PBE predicts that Y₃FeIr₅ (R-3, no. 148) has a largest spin moment on one atom of 2.850 μB.
HSE06+D3(BJ)-ATM predicts that Nb₂TiVO₈ (Cm, no. 8) has a largest spin moment on one atom of 1.402 μB.
r²SCAN predicts that K₆Ni₂O₅ (C2/m, no. 12) has a largest spin moment on one atom of 1.390 μB.
r²SCAN predicts that RbCrW₂O₈ (P-3m1, no. 164) has a largest spin moment on one atom of 2.810 μB.
PBEsol gives a nanosheet of NdLaSe₆ a largest spin moment on one atom of 2.992 μB.
PBEsol gives O3-type sodium chromite (keeping the NaMoO₂ lattice) a largest spin moment on one atom of 2.672 μB.
PBEsol predicts that Sr₂TiMnO₆ (P4/mmm, no. 123) ((001) in-plane biaxial strain of +1.6%) (remark: not the ground state) has a largest spin moment on one atom of 2.602 μB, an energy relative to the unstrained cell of 6.248 meV/atom and a mean in-plane stress, positive in tension of 5.513 GPa.
PBE gives ordered EuGa₀.₅Al₁.₅ (R-3m, no. 166) ((0001) in-plane biaxial strain of -2.25%) a largest spin moment on one atom of 6.704 μB.
HSE06 predicts that TiNbO₄ (I-4m2, no. 119) has a largest spin moment on one atom of 0.502 μB.
r²SCAN gives lithium hexafluoromanganate(IV) (Cmmm, no. 65) a largest spin moment on one atom of 2.721 μB.
PBE+U gives Mn₂Ga₂O₅ (Ima2, no. 46) a largest spin moment on one atom of 4.600 μB.
PBEsol+U gives copper chromium disulfide (R3m, no. 160) ((0001) in-plane biaxial strain of +1%) a largest spin moment on one atom of 3.160 μB. Experimentally, unstrained CuCrS2 (R3m) has an ordered moment of 2.37 μB (for Cr, by neutron diffraction).
PBE predicts that K4Co7Pb2 (R-3m) has a largest spin moment on one atom of 1.790 μB.
LDA predicts that ordered MnS₀.₅Se₀.₅ (P4mm, no. 99) has a largest spin moment on one atom of 3.648 μB.
HSEsol gives HfVSe₄ (Pc, no. 7) a largest spin moment on one atom of 1.865 μB.
r2SCAN+rVV10 gives a nanosheet of VSeTe (uniaxial Δa/a0 = +3%, with a the shortest lattice vector) a largest spin moment on one atom of 1.265 μB, an energy relative to the unstrained cell of 6.201 meV/atom and a uniaxial stress, positive in tension of 1.858 N/m.